Compound & Symmetry & Case & measured & Theory & Remark & Result \\
\hline
ordered Ga$_{0.875}$Al$_{0.125}$P & P$\bar{4}$m2 & - & - & DFT (PBEsol) & without LO-TO splitting & top zone-centre optical mode 460 1/cm \\
In3GaTe4 & I422 & +2% biaxial strain in the (001) plane & - & DFT-LDA & - & elastic strain energy 3.783 meV per atom; half-trace of the in-plane stress tensor (compression negative) 1.045 GPa \\
magnesium lead oxide MgPbO$_{2}$ & P4mm & - & - & SevenNet-0+D3(BJ) (machine-learned potential) & - & volume 17 Å3/atom \\
ordered Ge$_{1.5}$Si$_{1.5}$N$_{4}$ & C2 & +1.5% (001) biaxial strain & - & DFT (PBEsol) & - & m$_{e}$* 0.35 m_0 \\
RuNiGeSi & Pmn2$_{1}$ & - & - & WC & doubtful: it includes the strain energy of another functional's geometry & formation energy from the elements -0.5 eV per atom \\
ordered AlP$_{0.5}$As$_{0.5}$ & R3m & - & - & DFT (PBE) & doubtful: it includes the strain energy of another functional's geometry & E − E(P3m1) -0.76 meV per atom \\
D019 Ti$_{3}$Al & - & [0001] axis strained uniaxially by -0.5% & unstrained Ti3Al (P63/mmc): volume 16.72 Å³/atom (300 K, diffraction) & EAM (force field) & - & volume 17 Å3/atom \\
alpha-PbO2-type ZnF$_{2}$ & - & - & ZnF2 (P42/mnm): volume 11.56 Å³/atom (diffraction) & DFT (PBE) & - & volume 12 Å3/atom \\